Calculated properties

We ran PBEsol on CoNiCuAl3 intermetallic (space group P3m1) and found that its mean density of states in a window of roughly ±0.2 eV centred on E_F is 0.420 states/eV per atom, its shear modulus (VRH average) is 74.36 GPa, its isotropic Young's modulus in the Voigt–Reuss–Hill (VRH) scheme is 194.0 GPa, its elastic modulus C11 is 303.5 GPa, its elastic modulus C12 is 115.9 GPa and its elastic modulus C13 is 82.99 GPa.

We ran SCAN on TiCoAl5 intermetallic (space group P4/mmm) and found that its mean density of states in a window of roughly ±0.2 eV centred on E_F is 0.361 states/eV per atom.

When Ti2Ni3Al intermetallic (space group P4/mmm) (in the Ti2Ru3Al lattice) is calculated with PBEsol, the mean density of states in a window of roughly ±0.2 eV centred on E_F is 1.136 states/eV per atom.

We ran r²SCAN+SOC on MgIr2Sn2 intermetallic (space group P-3m1) and found that its mean density of states in a window of roughly ±0.2 eV centred on E_F is 0.406 states/eV per atom.

When TiNbMoZn intermetallic (space group P4mm) is calculated with HSE06, the mean density of states in a window of roughly ±0.2 eV centred on E_F is 0.670 states/eV per atom and the average electron speed at the Fermi level is 3.378 10⁵ m/s.

We ran HSE06 on C1 Hf3 N3 Nb1 (space group P3m1) (in the Hf3ZrCN3 lattice) and found that its mean density of states in a window of roughly ±0.2 eV centred on E_F is 0.191 states/eV per atom.

When LaO2 (space group Fm-3m) is calculated with PBEsol, the mean density of states in a window of roughly ±0.2 eV centred on E_F is 1.788 states/eV per atom, the average electron speed at the Fermi level is 1.746 10⁵ m/s and the relative total energy (Immm phase taken as zero) is 224.7 meV/atom.

We ran WC on ordered TaW0.5Mo0.5 (space group P4mm) and found that its mean density of states in a window of roughly ±0.2 eV centred on E_F is 0.612 states/eV per atom and its average electron speed at the Fermi level is 7.032 10⁵ m/s.

When CoNi2Ga3 intermetallic (space group P4/mmm) (at a pressure of 8 GPa) is calculated with OFR2, the mean density of states in a window of roughly ±0.2 eV centred on E_F is 0.493 states/eV per atom.

When Cu2ZrP2 (space group P-3m1) is calculated with vdW-DF3-opt2, the mean density of states in a window of roughly ±0.2 eV centred on E_F is 0.147 states/eV per atom.

We ran r²SCAN+rVV10 on TiRhNi2 intermetallic (space group I4/mmm) (in the TiRhCu2 lattice) and found that its mean density of states in a window of roughly ±0.2 eV centred on E_F is 0.638 states/eV per atom, its average electron speed at the Fermi level is 2.715 10⁵ m/s, its degree of spin polarisation around E_F is -50.73 % and its largest atomic spin magnetic moment is 0.582 μB.

When PtCoO2 delafossite (biaxially strained by +3% in the (10-10) plane, cell otherwise fixed) is calculated with r2SCAN (remark: doubtful: the average over energy may be far from the value at the Fermi level itself, and can even change the other way), the mean density of states in a window of roughly ±0.2 eV centred on E_F is 0.162 states/eV per atom.

When rocksalt indium arsenide (space group Fm-3m) is calculated with LDA, the mean density of states in a window of roughly ±0.2 eV centred on E_F is 0.583 states/eV per atom and the average electron speed at the Fermi level is 8.504 10⁵ m/s.

When the molybdenum iron silicide MoFe3Si2 (space group P4/mmm) (+1.6% uniaxial deformation along [001]) is calculated with LDA, the mean density of states in a window of roughly ±0.2 eV centred on E_F is 0.603 states/eV per atom, the strain-induced change in total energy is 2.775 meV/atom and the uniaxial stress (+ tensile, − compressive) is 4.782 GPa.

When tungsten (+0.5% uniaxial deformation along [111]) is calculated with r2SCAN, the mean density of states in a window of roughly ±0.2 eV centred on E_F is 0.400 states/eV per atom, the average electron speed at the Fermi level is 8.560 10⁵ m/s, the free-carrier plasma energy averaged over all directions is 7.490 eV, the intraband plasma frequency ω_p (E ∥ ab) is 7.504 eV, the unscreened plasma frequency along c is 7.463 eV and the ρ_0λ averaged over transport directions is 8.953 10⁻¹⁶ Ω m². Measurements on W (Im-3m) find a product of resistivity and mean free path of 10.1 10⁻¹⁶ Ω m² (film, by Fuchs' model, Fuchs-Sondheimer fit of resistivity against thickness). Measurements on unstrained W (Im-3m) find a plasma energy of 6.2 eV (295 K, Drude fit), a plasma energy of 7 eV (infrared surface-wave interferometry) and a plasma energy of 6.4 eV.

We ran r²SCAN+rVV10 on MnCo2Ga3 intermetallic (space group P4/mmm) ((110)-plane biaxial strain: -2.4%) and found that its mean density of states in a window of roughly ±0.2 eV centred on E_F is 0.367 states/eV per atom, its degree of spin polarisation around E_F is -16.05 %, its largest atomic spin magnetic moment is 3.080 μB, its strain-induced change in total energy is 12.79 meV/atom and its mean biaxial stress (tension positive) is -7.353 GPa.

When the iron gallium germanide FeGaGe (space group F-43m) is calculated with vdW-DF-cx, the mean density of states in a window of roughly ±0.2 eV centred on E_F is 0.878 states/eV per atom and the average electron speed at the Fermi level is 4.101 10⁵ m/s.

We ran SCAN on SrMgPdGe2 (space group I-4m2) (+1.5% shear strain between [100] and [001]) and found that its mean density of states in a window of roughly ±0.2 eV centred on E_F is 0.323 states/eV per atom.

We ran PBEsol on Nb5Hf intermetallic (space group C2/m) (-0.5% uniaxial deformation along [100]) and found that its mean density of states in a window of roughly ±0.2 eV centred on E_F is 1.533 states/eV per atom, its strain-induced change in total energy is 0.094 meV/atom and its uniaxial stress (+ tensile, − compressive) is -0.322 GPa.

When C1 N3 Ta2 W2 (space group Pm) is calculated with LAK, the mean density of states in a window of roughly ±0.2 eV centred on E_F is 0.240 states/eV per atom.

When MgCo2In (space group Fm-3m) is calculated with r²SCAN+rVV10, the mean density of states in a window of roughly ±0.2 eV centred on E_F is 0.534 states/eV per atom and the average electron speed at the Fermi level is 4.371 10⁵ m/s.

We ran HSE06 on Mg3ZnGa2Al3 intermetallic (space group P-62m) and found that its mean density of states in a window of roughly ±0.2 eV centred on E_F is 0.265 states/eV per atom.

When molybdenum triboride (space group R-3m) ((0001)-plane biaxial strain: +1.6%) is calculated with PBEsol, the mean density of states in a window of roughly ±0.2 eV centred on E_F is 0.118 states/eV per atom, the strain-induced change in total energy is 8.526 meV/atom and the mean biaxial stress (tension positive) is 9.237 GPa.

We ran r2SCAN on Ga2 N1 P1 (space group P4/mmm) ((001)-plane biaxial strain: +1.2%) and found that its mean density of states in a window of roughly ±0.2 eV centred on E_F is 0.425 states/eV per atom, its average electron speed at the Fermi level is 5.108 10⁵ m/s, its strain-induced change in total energy is 3.304 meV/atom and its mean biaxial stress (tension positive) is 3.152 GPa.